Calculations on orthorhombic Sc$_{2}$In$_{3}$N$_{5}$ (space group Imm2) with DFT-PBEsol (remark: doubtful) yield a direction-averaged optical dielectric constant of 7.339, an average κ$_{L}$ at room temperature of 34.32 W m⁻¹ K⁻¹, an isotopically pure lattice thermal conductivity κ$_{pure}$ at room temperature, averaged over x, y and z of 34.45 W m⁻¹ K⁻¹ and a polarization-averaged long-wavelength refractive index of 2.709.
With DFT-PBEsol, we obtain for monoclinic Ba$_{3}$WO$_{6}$ (space group C2/m) a direction-averaged optical dielectric constant of 4.619 and a polarization-averaged long-wavelength refractive index of 2.149.
With DFT-PBEsol, we obtain for KNaLiAsS4 (space group I-4) a direction-averaged optical dielectric constant of 4.416 and a polarization-averaged long-wavelength refractive index of 2.101.
As measured, TeO2 (P41212) has an electronic permittivity of 5.38 (alpha, tetragonal paratellurite, single crystal, along c, 300 K, FT-IR reflectance), a refractive index of 2.26 (at 633 nm) and a size of the birefringence of 0.16 (paratellurite, single crystal, at 589 nm). Calculations on alpha-TeO$_{2}$ with DFT-r2SCAN yield a direction-averaged optical dielectric constant of 5.007, a polarization-averaged long-wavelength refractive index of 2.238 and an extraordinary minus ordinary refractive index of 0.142.
Calculations on tetragonal SrAl$_{2}$Te$_{4}$ (space group I422) with r2SCAN+D3(BJ) yield a direction-averaged optical dielectric constant of 6.602 and a polarization-averaged long-wavelength refractive index of 2.569.
With r2SCAN+D3(BJ)-ATM, we obtain for Cs2MgBr4 (space group I4/mmm) a direction-averaged optical dielectric constant of 2.846, a polarization-averaged long-wavelength refractive index of 1.687 and an extraordinary minus ordinary refractive index of -0.018.
Calculations on orthorhombic ZnAlPO (space group Pca2$_{1}$) with AK13 yield a direction-averaged optical dielectric constant of 5.570 and a polarization-averaged long-wavelength refractive index of 2.360.
With DFT-PBEsol, we obtain for LaScSe3 (space group Pnma) (remark: doubtful) a direction-averaged optical dielectric constant of 10.10 and a polarization-averaged long-wavelength refractive index of 3.179.
Calculations on cubic HgZn$_{3}$Se$_{4}$ (space group P$\bar{4}$3m) with DFT-r2SCAN (remark: doubtful: two programs disagree under PBEsol) yield a direction-averaged optical dielectric constant of 7.446 and a polarization-averaged long-wavelength refractive index of 2.729.
Calculations on monoclinic Mg$_{2}$Cd$_{2}$STe$_{3}$ (space group Cm) with r2SCAN+D3(BJ)-ATM yield a direction-averaged optical dielectric constant of 5.766 and a polarization-averaged long-wavelength refractive index of 2.401.
With DFT-PBEsol, we obtain for monoclinic Mg$_{3}$ZnCl$_{8}$ (space group C2) a direction-averaged optical dielectric constant of 2.480 and a polarization-averaged long-wavelength refractive index of 1.575.
Calculations on orthorhombic BaSr$_{3}$O$_{8}$ (space group Immm) with DFT-r2SCAN yield a direction-averaged optical dielectric constant of 3.175 and a polarization-averaged long-wavelength refractive index of 1.782.
Calculations on monoclinic Y$_{2}$Ag$_{2}$TeSe$_{3}$ (space group Cm) with DFT-r2SCAN (remark: doubtful) yield a direction-averaged optical dielectric constant of 8.396 and a polarization-averaged long-wavelength refractive index of 2.898.
With DFT-r2SCAN, we obtain for Na3TaSSe3 (space group R3m) a direction-averaged optical dielectric constant of 2.389, a polarization-averaged long-wavelength refractive index of 1.546 and an extraordinary minus ordinary refractive index of -0.021.
Calculations on monoclinic barium platinate (space group C2/m) with r2SCAN+D3(BJ) yield a direction-averaged optical dielectric constant of 4.755 and a polarization-averaged long-wavelength refractive index of 2.181.
With DFT-PBEsol, we obtain for tetragonal LaNbS$_{4}$ (space group I4$_{1}$/a) (remark: doubtful) a direction-averaged optical dielectric constant of 9.322 and a polarization-averaged long-wavelength refractive index of 3.053.
Calculations on monoclinic Ba$_{2}$ZnO$_{2}$Cl$_{2}$ (space group C2/m) with DFT-PBEsol yield a direction-averaged optical dielectric constant of 3.607 and a polarization-averaged long-wavelength refractive index of 1.899.
With PBEsol+D3(BJ)-ATM, we obtain for CuAlCl4 (space group C2) a direction-averaged optical dielectric constant of 3.367 and a polarization-averaged long-wavelength refractive index of 1.835.
With DFT-r2SCAN, we obtain for Mg4GeTe3S2 (space group Cm) (remark: doubtful) a direction-averaged optical dielectric constant of 12.93 and a polarization-averaged long-wavelength refractive index of 3.595.
With DFT-PBEsol, we obtain for orthorhombic KTlInNbTe$_{4}$ (space group I222) (remark: doubtful) a direction-averaged optical dielectric constant of 11.07 and a polarization-averaged long-wavelength refractive index of 3.327.
Calculations on cubic Al$_{3}$InAs$_{4}$ (space group P$\bar{4}$3m) (external pressure of 1.5 GPa) with BLYP (remark: doubtful) yield a direction-averaged optical dielectric constant of 10.89 and a polarization-averaged long-wavelength refractive index of 3.301.
Calculations on trigonal Sc$_{2}$InY$_{3}$N$_{6}$ (space group P$\bar{3}$m1) with DFT-PBEsol (remark: doubtful) yield a direction-averaged optical dielectric constant of 11.16, an average κ$_{L}$ at room temperature of 9.387 W m⁻¹ K⁻¹, a lattice thermal conductivity κ$_{⊥}$ (normal to c) at room temperature of 10.47 W m⁻¹ K⁻¹, a c-axis κ$_{lat}$ at room temperature of 7.217 W m⁻¹ K⁻¹, an isotopically pure lattice thermal conductivity κ$_{pure}$ at room temperature, averaged over x, y and z of 9.390 W m⁻¹ K⁻¹ and a polarization-averaged long-wavelength refractive index of 3.341.
With DFT-PBEsol, we obtain for NaIrS2 (space group P-3m1) (remark: doubtful) a direction-averaged optical dielectric constant of 10.07 and a polarization-averaged long-wavelength refractive index of 3.173.
With DFT-r2SCAN, we obtain for monoclinic YScGeO$_{5}$ (space group C2/c) a direction-averaged optical dielectric constant of 3.793 and a polarization-averaged long-wavelength refractive index of 1.948.